Simulation summary

GGA-PBE gives Si$_{2}$CGe (space group R3m) (+3% uniaxial strain along [0001]) an atomic volume of 15 Å³ per atom.

Measurements on PbTe (Fm-3m) find a bulk modulus of 39.76 GPa (NaCl-type, 298 K, adiabatic). PET-OMat-S (machine-learned potential) predicts that rock-salt lead(II) telluride has a bulk modulus B of 37 GPa.

GGA-PBE gives CoPd2Ni (space group P4/mmm) (-1.5% biaxial strain in the (110) plane) a perpendicular strain ε$_{⊥}$ along the (110) normal of 1.515 %.

MACE-MPA-0+D3(BJ) (machine-learned potential) gives ZrPtS4 (space group P2/m) (remark: without LO-TO splitting) a top zone-centre optical mode of 328 cm-1.

LDA predicts that In$_{3}$AlO$_{6}$ (space group R3) (remark: without LO-TO splitting) has a top zone-centre optical mode of 646 cm-1.

GGA-PBEsol predicts that Hf$_{2}$VN$_{3}$ (space group Immm) (spins alternating (110) planes) has an average DOS within approximately ±0.4 eV of the Fermi level of 0.487 states/eV per atom, a highest spin magnetic moment among all atomic sites of 0.741 μB and a total energy referenced to the ferromagnetically initialised calculation of 9.88 meV per V atom.

GGA-PBE predicts that CuCo2Ni (space group Pmm2) has an E$_{form}$ of 0.1 eV per atom.

PBE+U gives CoMn$_{2}$O$_{5}$ (space group Amm2) an a of 9.745 Å, a unit cell dimension b of 3.832 Å and a unit-cell edge length c of 9.607 Å.

LDA predicts that MnCl2 (space group C2/m) (+2% uniaxial strain along [100]) has a total magnetic moment per atom of 0.0 Bohr magnetons per atom.

HSE06@PBE gives In2GeSiO7 (space group Cm) (-1% uniaxial strain along [100]) a theoretical E$_{gap}$ of 4.3 eV.

vdW-DF-cx gives LiCuBi (space group F-43m) a frequency of the lowest Γ-point optical mode (negative values denote imaginary frequencies) of 131.1 cm-1.

Experimentally, YVO3 (Pnma) has an ordered moment of 1.72 μB (low-temperature perovskite phase (below 75 K), single crystal, for V, neutron diffraction magnetic refinement). GGA-PBE gives perovskite YVO$_{3}$ (space group Pnma) (started as Pnma) an average DOS within approximately ±0.4 eV of the Fermi level of 0.473 states/eV per atom, a degree of spin polarisation around E$_{F}$ of 99.63 % and a highest spin magnetic moment among all atomic sites of 1.735 μB.